DFT results

compound  symmetry  system  functional  remark  calculated band gap [eV]  expt.
La<sub>2</sub>MnZnAs<sub>2</sub>S<sub>2</sub>  P-4m2  ε<sub>biax</sub> = +1% in the (100) plane, all other strains zero  HSEsol  -  0.82  -
Ba<sub>2</sub>IrPtSe<sub>6</sub>  Fm-3m  -  BLYP  -  0.00  -
tungsten diarsenide  Cmc2<sub>1</sub>  ε = -1.5% along [001], all other strain components zero  LDA  -  0.00  -
CsTiSe<sub>2</sub>  C2/c  -  HSE06  -  1.90  -
AlGaN2  P3m1  -2.4% uniaxial strain along [11-20]  PBEsol  -  2.32  -
strontium pyroantimonate  C2/m  -  r²SCAN  -  2.94  Sr2Sb2O7 (weberite, Imma): band gap 4.0 eV
chromium(VI) fluoride  R-3  external pressure of 2 GPa  rev-vdW-DF2  -  1.71  -
AlYCu<sub>2</sub>  Fm-3m  -  HSE06  -  0.00  -
LaCo<sub>2</sub>As<sub>2</sub>  I4/mmm  -  HSE03  -  0.00  -
Fe<sub>2</sub>MnPdNi<sub>4</sub>  P4/mmm  -  PBEsol  -  0.00  -
Ga<sub>4</sub>AlAsBi<sub>4</sub>  Imm2  -  HSE06  -  0.00  -
CuScS<sub>2</sub>  P-4m2  -  r2SCANh  -  2.21  CuScS2 (P3m1): band gap 1.8 eV (optical absorption)
Fe<sub>2</sub>Si<sub>8</sub>As<sub>3</sub>P<sub>5</sub>  P1  P1-ordered, unlike-pair fraction 42%  MS0  -  1.52  -
cadmium tin diphosphide chalcopyrite  -  (001) in-plane biaxial strain of +1.5%  r²SCAN  -  0.67  unstrained CdSnP2 (chalcopyrite, I-42d): band gap 1.17 eV (direct, lowest interband transition A)
RbLiPb<sub>2</sub>S<sub>3</sub>  Cm  -  HSE12s+SOC  -  1.85  -
ZrSe2O6  P-3m1  -1.5% biaxial strain in the (0001) plane  r2SCAN+D3(BJ)  -  4.41  -
Ni2AuZn  I4/mmm  -2.25% biaxial strain in the (001) plane  HSE06  -  0.00  -
Al<sub>5</sub>AsSb<sub>4</sub>  I-4  -  HSE06  -  1.82  -
matlockite-type BaFCl  -  -  PBEsol  -  5.23  -
SrCa2Cu9  R-3m  -2% biaxial strain in the (0001) plane  EV93  -  0.00  -
NiPd<sub>5</sub>Si<sub>3</sub>  I-4m2  -  HSE06  -  0.00  -
ScHf<sub>2</sub>NbO<sub>8</sub>  I-4m2  -  HSE06  -  4.25  -
SnTe2  P63mc  -  rMS-RPBEl  -  0.00  -
PtAl4Ge  P4/mmm  -  PBEsol  -  0.00  -
CdAl2HfO6  P-6m2  on the lattice of CdGa2HfO6  PBEsol  -  0.00  -
Mg2SiGeP2As2  P1  P1 order with 58% unlike pairs  mBJ  -  1.89  -
V<sub>4</sub>O<sub>9</sub>  Pnma  ε = +1.5% along [010], all other strain components zero  HISS  doubtful  1.94  -
SrTaH<sub>7</sub>  P2<sub>1</sub>/m  external pressure of 3 GPa  r²SCAN  -  1.66  -
LaPdIn<sub>4</sub>Ga<sub>2</sub>  P4/mmm  -  r²SCAN  -  0.00  -
monoclinic tungstic oxide  P2<sub>1</sub>/c  applied [010]–[001] shear of +1.5%  HISS  -  3.54  unstrained WO3 (P21/c): band gap 2.7 eV
cesium indium bismuth iodide Cs₂InBiI₆  No. 146  in the Rb₂InBiI₆ lattice  HSE12s  -  1.04  -
WNb<sub>2</sub>S<sub>2</sub>Se<sub>2</sub>Te<sub>2</sub>  P3m1  -  rVV10  -  0.00  -